Computed values

compound, space group, system, theory, remark, result, measured
barium magnesium titanium oxide BaMgTi₂O₆, R3m, -, r2SCAN, -, formation energy -3.1 eV/atom, -
ordered Mg₀.₇₅Zn₀.₂₅O, R3̄m, -0.5% uniaxial deformation along [0001], SevenNet-0 (machine-learned potential), -, volume 10 Å³/atom, -
Zr₂Hf₃S₃Se₇, P3m1, ε_biax = -0.75% in the (0001) plane, rVV10, -, "energy relative to the unstrained cell 1.171 meV/atom; mean in-plane stress, positive in tension -1.033 GPa", -
Cu2O, Pn-3m, +1% uniaxial strain along [111], rigid-ion Morse (force field), -, lowest optical phonon at the zone centre (negative if imaginary) -30.32 cm⁻¹, -
scandium indium aluminum nitride Sc₂InAl₂N₅, Immm, -, PBEsol, doubtful, hole mass (harmonic mean over directions) 0.501 m_e, -
SrC₂-II, C2/c, -, RPBE, -, volume 20 Å³/atom, volume 19.25 Å³/atom (diffraction)
tin silicide Sn₅Si₆, C2/c, under an applied pressure of 6 GPa, PBEsol, -, longest distance from Sn to its first shell of neighbours 3.231 Å; change in volume -7.544 %, -
GeHfO₄, Cmmm, -, SevenNet-l3i5+D3(BJ) (machine-learned potential), without LO-TO splitting, highest zone-center phonon 776 cm-1, -
W-Nb-Rh-Al compound WNbRh₃Al₇, P312, -, PBE, doubtful, density of states within about 0.4 eV of the Fermi level 0.676 states/eV per atom, -
In2GaAlP4, Cm, -, r2SCAN, without LO-TO splitting, highest zone-center phonon 428 cm-1, -
cesium lithium cobalt fluoride Cs₂LiCoF₆, R3̄m, ε_biax = -1% in the (0001) plane, r2SCAN, -, magnetic moment 0.4 μB/atom, -
ordered W₀.₂₅Mo₀.₇₅N, P6̄m2, strained +1.2% in shear between [112̄0] and [11̄00], PBEsol, -, mean distance to the nearest neighbour 2.140 Å; shortest distance from Mo to its first shell of neighbours 2.134 Å; longest distance from Mo to its first shell of neighbours 2.228 Å, -